Computed values

1. orthorhombic magnesium molybdenum oxide (Mg<sub>2</sub>MoO<sub>5</sub>) (space group Cmcm): DFT (PBEsol) mean electron effective mass 1.34 m_e
2. triclinic magnesium zinc cadmium oxide (Mg<sub>2</sub>ZnCdO<sub>4</sub>) (space group P-1): DFT (r2SCAN) mean electron effective mass 0.27 m_e
3. triclinic C<sub>10</sub>H<sub>11</sub>NTe (space group P-1): HSE06+D3(BJ) mean electron effective mass 2.16 m_e
4. monoclinic calcium phosphide (Ca<sub>5</sub>P<sub>8</sub>) (space group C2/m), +1% biaxial strain in the (001) plane: DFT (r2SCAN) mean electron effective mass 0.50 m_e
5. CaZn7O8 (space group P3m1): DFT (PBEsol) mean electron effective mass 0.18 m_e
6. triclinic C<sub>6</sub>H<sub>12</sub>N<sub>2</sub>PdS<sub>4</sub> (space group P-1), at 3 GPa: r²SCAN+rVV10 (remark: doubtful) mean electron effective mass 2.88 m_e
7. zinc-blende CdSe (space group F-43m), +1.5% uniaxial strain along [111]: GLLB-SC mean electron effective mass 0.09 m_e; vs lab value: CdSe (F-43m): electron mass 0.119 m_e (film, doped, 10.5 nm, 4.2 K, cyclotron resonance)
8. tetragonal cesium titanium tungsten nitride (Cs<sub>2</sub>TiWN<sub>4</sub>) (space group I-4): MS-PBEl (remark: doubtful) mean electron effective mass 0.39 m_e
9. monoclinic Ge<sub>2</sub>H<sub>12</sub>B<sub>2</sub>N<sub>2</sub> (space group P2<sub>1</sub>/c), at 1 GPa: LAK mean electron effective mass 0.63 m_e
10. trigonal cadmium platinum fluoride (CdPtF<sub>6</sub>) (space group P-31c), on the lattice of ZnPtF6: DFT (PBEsol) mean electron effective mass 1.94 m_e
11. tetragonal Tl<sub>2</sub>MnSiTe<sub>4</sub> (space group I-42m): HISS mean electron effective mass 0.40 m_e
12. trigonal SrPtTeO<sub>6</sub> (space group P312): mBJ (remark: doubtful) mean electron effective mass 2.22 m_e
13. orthorhombic Na<sub>2</sub>CdSiSeS<sub>3</sub> (space group Cmm2): DFT (r2SCAN) mean electron effective mass 0.30 m_e
14. orthorhombic Sr<sub>2</sub>TaNO<sub>3</sub> (space group Immm): hybrid DFT (HSE06) (remark: doubtful) mean electron effective mass 0.28 m_e
15. fcc Kr (space group Fm-3m): HSE06+D3 mean electron effective mass 0.52 m_e; vs lab value: electron mass 0.5 m_e (solid, from Wannier series of methyl iodide impurity, impurity absorption spectra)
16. rhombohedral CsIBr<sub>6</sub> (space group R-3): MS1 (remark: doubtful) mean electron effective mass 1.04 m_e